Calculated properties

AlLaSi (I4<sub>1</sub>md); HSEsol; calculated band gap: 0.00 eV
tetragonal KN3 (I4/mcm), -1% uniaxial strain along [100]; DD-r2SCANH; calculated band gap: 7.69 eV
BaHfN<sub>2</sub> (P4/nmm); hybrid DFT (HSE06); calculated band gap: 2.34 eV [experiment: band gap = 2.17 eV (polycrystal, optical absorption edge)]
Ag<sub>2</sub>Cl<sub>6</sub>InNa (R3); hybrid DFT (HSE06); calculated band gap: 3.41 eV